Calculated properties

Compound  Space group  Case  Theory  Remark  Heat of formation [eV/atom]  measured
Ga6SSe2Te3  -  2D slab  MACE-MPA-0 (machine-learned potential)  -  -0.48  -
monoclinic GeO4Sn  P21  -  DFT (PBE)  -  -1.45  -
tetragonal O6PbRu2Sr  I-42m  -  DFT (PBE)  doubtful: it includes the strain energy of another functional's geometry  -1.38  -
monoclinic As2Se3  C2/m  -  PET-OMat-S (machine-learned potential)  doubtful: it includes the strain energy of another functional's geometry  -0.09  As2Se3 (P21/c): formation enthalpy = -85.9 kJ/mol (at 298 K, by fluorine combustion calorimetry)
rhombohedral CuK4NaSb2  R-3m  -  DFT (PBEsol)  -  -0.30  -
trigonal AgInSn  P3m1  -  r2SCAN meta-GGA  -  0.09  -
Sr3GaN3  P63/m  -  PBE+D3(BJ)  -  -0.75  -
CoTi  Pm-3m  -  DFT (PBE)  doubtful: it includes the strain energy of another functional's geometry  -0.37  formation enthalpy = -82.6 kJ/mol (298 K, direct synthesis calorimetry)
orthorhombic GeHfO8Sn2  Pmmm  -  DFT (PBE)  doubtful: it includes the strain energy of another functional's geometry  -2.02  -
monoclinic LuO4Ta  Pc  -  SevenNet-0 (machine-learned potential)  -  -3.30  -
Sc2GaIn3N6  C2/m  -  DFT-LDA  doubtful: it includes the strain energy of another functional's geometry  -0.79  -
cubic Pb3S3SeSn  Pm-3m  -  DFT (PBE)  -  -0.49  -
monoclinic NiPdSi2  P21/m  -  r2SCAN meta-GGA  -  -0.47  -
orthorhombic IrMoO5  Amm2  -  DFT (PBEsol)  -  -1.36  -
orthorhombic PdSi2Ti  Pmc21  -  PET-OMat-S (machine-learned potential)  -  -0.49  -
orthorhombic Cd3Na2S2Se2  Cmm2  -  DFT (PBEsol)  -  -0.69  -
hexagonal La2O3  P-3m1  -  DFT (PBEsol)  -  -3.52  formation enthalpy = -1790 kJ/mol (A-type hexagonal, 298 K)
hexagonal MoN  P63/mmc  -  DFT (PBE)  -  -0.42  MoN (phase not stated): formation enthalpy = -70 kJ/mol
orthorhombic GaIn2N3  Cmc21  -  r2SCAN+rVV10  -  -0.30  -
orthorhombic BiGaZr2  Amm2  -  DFT (PBE)  doubtful: it includes the strain energy of another functional's geometry  -0.33  -
In3Al2P3As2  Cm  -  DFT (PBEsol)  -  -0.32  -
In2GaAl2As5  R3m  -  r2SCAN+rVV10  doubtful: it includes the strain energy of another functional's geometry  -0.45  -
Ti4SnGeO12  C222  -  SevenNet-l3i5 (machine-learned potential)  -  -2.50  -
rhombohedral AlGaO3  R3  -  r2SCAN meta-GGA  -  -2.61  -